Calculated properties

1. Ti2MoWPt2Al10 (Fmm2), at 5 GPa: r²SCAN atomic volume 14.6 Å3/atom
2. VFeRhPt (Pmmm): MACE-MPA-0 (machine-learned potential) atomic volume 13.6 Å3/atom
3. MnGa₄ (Im3̄m): r²SCAN atomic volume 17.3 Å3/atom
4. BeMg2Zn2SeTe4 (Cm): PBEsol atomic volume 27.6 Å3/atom
5. calcite-type indium borate, -1% uniaxial strain parallel to [11̄00]: PET-OMat-S (machine-learned potential) atomic volume 10.9 Å3/atom; vs experiment: unstrained InBO3 (R-3c): volume 10.36 Å³/atom (296 K, diffraction)
6. silver gallium sulfide (AgGaS₂) (R3̄m): r²SCAN atomic volume 20.4 Å3/atom; vs experiment: AgGaS2 (I-42d): volume 21.15 Å³/atom (diffraction)
7. Ti₅Mo₄Ir (P4/mmm): r²SCAN atomic volume 15.5 Å3/atom
8. CaAg₂Si₂ (I4/mmm), biaxial ε∥ = -2.4%, (100) plane: r2SCAN+rVV10 atomic volume 18.2 Å3/atom